Benchmark for NbGa3 (I4/mmm)

Lattice constant a
- calculated, DFT (PBEsol): 3.773 Å
- calculated, DFT (PBE): 3.825 Å
- calculated, DFT (r2SCAN): 3.791 Å
- lab: 3.78 Å (D022)
- lab: 3.79 Å (diffraction)

Lattice constant c
- calculated, DFT (PBEsol): 8.677 Å
- calculated, DFT (PBE): 8.796 Å
- calculated, DFT (r2SCAN): 8.721 Å
- lab: 8.731 Å (D022)
- lab: 8.71 Å (D022)

Volume
- calculated, r2SCAN+SOC: 15.67 Å³/atom
- calculated, PET-OMAD-S (machine-learned potential): 15.45 Å³/atom
- calculated, PET-MAD-S 1.6 (machine-learned potential): 15.66 Å³/atom
- calculated, r2SCAN+rVV10: 15.52 Å³/atom
- calculated, DFT (LDA): 15.09 Å³/atom
- calculated, DFT (PBEsol): 15.44 Å³/atom
- calculated, hybrid DFT (HSE06): 15.69 Å³/atom
- calculated, WC: 15.49 Å³/atom
- calculated, DFT (PBE): 16.11 Å³/atom
- calculated, MACE-MPA-0 (machine-learned potential): 15.77 Å³/atom
- calculated, DFT (r2SCAN): 15.67 Å³/atom
- calculated, PET-OMat-S (machine-learned potential): 16.12 Å³/atom
- calculated, PBE+rVV10L: 15.9 Å³/atom
- calculated, OFR2: 15.41 Å³/atom
- lab: 15.65 Å³/atom (293 K, diffraction)
- lab: 15.69 Å³/atom (diffraction)